DFT results

MoHfN₂ (space group #187), point defect Zr_{Hf}, with 25% zirconium | revPBE (remark: doubtful: differences from other cells or methods may come from unequal k-meshes, smearings or other settings) | density of electronic states g(E) within roughly 0.4 eV on either side of the Fermi level 0.543 states/eV per atom
In₃AsSb₂ (space group #156), point defect Mg_{In} (next to 1 As and 3 Sb), 1 out of 12 | PBEsol | density of electronic states g(E) within roughly 0.4 eV on either side of the Fermi level 0.154 states/eV per atom
Al₃CuPt (space group #164), point defect Co_{Al} (next to 6 Al, 1 Cu and 4 Pt), 1 out of 18 | PBE | density of electronic states g(E) within roughly 0.4 eV on either side of the Fermi level 0.291 states/eV per atom | DOS spin polarization near EF -31.53 % | total spin magnetic moment of the cell 1.884 μB | maximum atom-resolved spin moment 1.622 μB
CdAg₄MgLi₂ (space group #166) | LDA | density of electronic states g(E) within roughly 0.4 eV on either side of the Fermi level 0.321 states/eV per atom
ZrHf₃N₄ (space group #123) | r2SCAN | density of electronic states g(E) within roughly 0.4 eV on either side of the Fermi level 0.304 states/eV per atom
Co (space group Fm-3m) | WC | density of electronic states g(E) within roughly 0.4 eV on either side of the Fermi level 1.155 states/eV per atom | DOS spin polarization near EF -65.53 % | maximum atom-resolved spin moment 1.700 μB; vs lab value: Co (cubic close-packed (fcc), nanocrystalline, Fm-3m): ordered moment 1.8 μB (film, 21.6 nm, for Co, 300 K, SQUID magnetometry)
A15 Nb3Ge (space group Pm-3n), As substituting for Ge, 1 in 8 | PBEsol (remark: doubtful: the average over energy may be far from the value at the Fermi level itself, and can even change the other way) | density of electronic states g(E) within roughly 0.4 eV on either side of the Fermi level 1.056 states/eV per atom
Ta2GaC MAX phase (space group P63/mmc) | PBE | density of electronic states g(E) within roughly 0.4 eV on either side of the Fermi level 0.346 states/eV per atom
CoMnSb₆ (space group #12) | r2SCAN | density of electronic states g(E) within roughly 0.4 eV on either side of the Fermi level 0.337 states/eV per atom | DOS spin polarization near EF -73.88 % | maximum atom-resolved spin moment 2.588 μB
VGe₃ (space group #223), neutral point defect Va_{Ge}, 32-atom simulation cell | LDA | density of electronic states g(E) within roughly 0.4 eV on either side of the Fermi level 0.694 states/eV per atom | DOS spin polarization near EF 1.52 % | total spin magnetic moment of the cell 11.96 μB | maximum atom-resolved spin moment 1.756 μB
Ni₃Co₂Si₁₀ (space group #12), neutral point defect Va_{Co}, 45-atom simulation cell | PBE | density of electronic states g(E) within roughly 0.4 eV on either side of the Fermi level 0.238 states/eV per atom
Sn₂GeSi₅ (space group #160), point defect Ga_{Si} (next to 4 Sn), with 5% gallium | PBE (remark: doubtful: the cell isn't fully relaxed) | density of electronic states g(E) within roughly 0.4 eV on either side of the Fermi level 0.095 states/eV per atom
Al₉Fe₂Ba (space group #191) | r2SCAN (remark: doubtful) | density of electronic states g(E) within roughly 0.4 eV on either side of the Fermi level 0.512 states/eV per atom
Cd6SnSb (space group P4/mmm) | PBE | density of electronic states g(E) within roughly 0.4 eV on either side of the Fermi level 0.381 states/eV per atom | elastic stiffness c11 56.99 GPa | elastic stiffness c12 32.62 GPa | elastic stiffness c13 46.59 GPa | elastic stiffness c33 64.35 GPa | elastic stiffness c44 -2.99 GPa
TaW3S6Te2 (space group P3m1) | PBE+D3(BJ) (remark: doubtful) | density of electronic states g(E) within roughly 0.4 eV on either side of the Fermi level 0.252 states/eV per atom
AlIn₂P₃ (space group #164), point defect Ga_{Al}, 1 out of 4 | PBEsol | density of electronic states g(E) within roughly 0.4 eV on either side of the Fermi level 0.416 states/eV per atom
TiTaC₂ (space group #123) | r²SCAN+rVV10 | density of electronic states g(E) within roughly 0.4 eV on either side of the Fermi level 0.284 states/eV per atom
Laves phase Bi₂K, neutral point defect K_{Bi}, 24-atom simulation cell | LDA (remark: doubtful: the k-mesh, or the interpolation on it, may be too coarse) | density of electronic states g(E) within roughly 0.4 eV on either side of the Fermi level 0.294 states/eV per atom
Ta₅Ge₃ (space group #69) | r²SCAN+rVV10 | density of electronic states g(E) within roughly 0.4 eV on either side of the Fermi level 0.351 states/eV per atom
Al₁₀MoNb (space group #148), neutral point defect Va_{Mo}, 48-atom simulation cell | PBEsol | density of electronic states g(E) within roughly 0.4 eV on either side of the Fermi level 0.274 states/eV per atom
L12 Ni₃Mn, neutral point defect Ni_{Mn}, 32-atom simulation cell | PBE | density of electronic states g(E) within roughly 0.4 eV on either side of the Fermi level 1.126 states/eV per atom | DOS spin polarization near EF -15.96 % | total spin magnetic moment of the cell 38 μB | maximum atom-resolved spin moment 3.325 μB
ZrHfCN (space group R3m), W substituting for Zr, 25% W | PBE | density of electronic states g(E) within roughly 0.4 eV on either side of the Fermi level 0.276 states/eV per atom
MoWSi₄ (space group #11), neutral point defect Va_{Si} (next to 3 Mo, 5 Si and 2 W), 24-atom simulation cell | PBE | density of electronic states g(E) within roughly 0.4 eV on either side of the Fermi level 0.387 states/eV per atom
VWS₄ (space group #187) | PBE | density of electronic states g(E) within roughly 0.4 eV on either side of the Fermi level 0.260 states/eV per atom | DOS spin polarization near EF -23.61 % | maximum atom-resolved spin moment 0.970 μB
MoVS4 (space group P-3m1), P substituting for S (site 3 of 4), 4.17% P | PBE+D3(BJ) | density of electronic states g(E) within roughly 0.4 eV on either side of the Fermi level 0.312 states/eV per atom | DOS spin polarization near EF -8.26 % | total spin magnetic moment of the cell 4.453 μB | maximum atom-resolved spin moment 0.681 μB
VTaO₄ (space group #65) | PBEsol | density of electronic states g(E) within roughly 0.4 eV on either side of the Fermi level 0.506 states/eV per atom | DOS spin polarization near EF 87.87 % | maximum atom-resolved spin moment 1.364 μB
Ti5C2N3 (space group R-3m) | PBEsol | density of electronic states g(E) within roughly 0.4 eV on either side of the Fermi level 0.324 states/eV per atom
MoWTe₄, point defect As_{Te} (site 4 of 4) in a sheet, with 12.5% arsenic | r2SCAN | density of electronic states g(E) within roughly 0.4 eV on either side of the Fermi level 0.306 states/eV per atom
dinickel germanide (space group #194) | LDA | density of electronic states g(E) within roughly 0.4 eV on either side of the Fermi level 0.575 states/eV per atom
Si₂CGe (space group #115), point defect B_{C}, 1 out of 8 | GFN1-xTB (tight binding) | density of electronic states g(E) within roughly 0.4 eV on either side of the Fermi level 0.205 states/eV per atom
Co₃Rh (space group #187) | PBEsol | density of electronic states g(E) within roughly 0.4 eV on either side of the Fermi level 1.128 states/eV per atom | DOS spin polarization near EF -24.73 % | maximum atom-resolved spin moment 1.718 μB
6R-calcium disilicide (space group #166), neutral point defect Va_{Si} (site 2 of 2), 24-atom simulation cell | r2SCAN | density of electronic states g(E) within roughly 0.4 eV on either side of the Fermi level 0.228 states/eV per atom